Crystal & Space group & System & Theory & Remark & Result & experiment \\
\hline
Ba$_{2}$SrPt$_{7}$B$_{2}$ & C2/m, No. 12 & neutral missing B atom, 36-atom cell, chemical potentials of the pure elements & hybrid DFT (HSE06) & doubtful: it includes the strain energy of another functional's geometry & formation energy 1.46 eV & - \\
Mg2Cd2ZnTe5 & I-4m2 & In substituting for Cd, 25% In & r2SCAN+D3(BJ) & doubtful: the moment doesn't fit the electron count, so bands are partly filled on this k-mesh & net spin moment of the cell 0.750 μB; largest spin moment on one atom 0.186 μB & - \\
LaPd$_{2}$Ga & R$\bar{3}$m, No. 166 & - & r2SCAN+SOC & - & volume 20.7 Å³/atom & - \\
Cu$_{2}$SiTe$_{3}$ & Cc, No. 9 & - & hybrid DFT (HSE06) & - & calculated band gap 0.85 eV & - \\
Tl$_{2}$BiAsTe$_{4}$ & P2/m, No. 10 & neutral O at an interstitial site, 32-atom cell, chemical potentials of the pure elements & MACE-MPA-0 (machine-learned potential) & doubtful: the cell's symmetry or starting geometry may have kept it from a lower structure & formation energy -0.73 eV & - \\
Cs2SnHg2Te4 & C2/m & - & DFT-PBEsol & - & calculated band gap 0.22 eV & - \\
Ta$_{4}$WRu$_{3}$ & I4/mmm, No. 139 & neutral missing Ru atom (14-fold site), supercell size: 32 atoms & DFT (r2SCAN) & - & density of states within about 0.4 eV of the Fermi level 0.692 states/eV per atom & - \\
ordered CdS$_{0.2}$Se$_{0.8}$(1 0 0) surface & I$\bar{4}$m2, No. 119 & film thickness 4.3 Å & HISS & - & calculated band gap 3.12 eV & - \\
MgTiAu$_{4}$ & P4/mmm, No. 123 & - & PET-OMAD-S (machine-learned potential) & - & shear modulus (Hill average) 31.69 GPa; Young's modulus (Hill average) 88.18 GPa; elastic constant C11 143.5 GPa; elastic constant C12 139.0 GPa; elastic constant C13 111.3 GPa; elastic constant C33 215.3 GPa & - \\
Sc$_{2}$Zn$_{2}$O$_{5}$ & P$\bar{3}$m1, No. 164 & - & DFT-PBEsol & - & formation energy -2.50 eV/atom & - \\
CoNi$_{2}$Cu$_{2}$ & C2, No. 5 & - & DFT (r2SCAN) & - & volume 10.9 Å³/atom & - \\
ferruccite (sodium tetrafluoroborate) & Cmcm, No. 63 & - & DFT (r2SCAN) & - & volume 11.4 Å³/atom & volume = 12.11 Å³/atom (diffraction) \\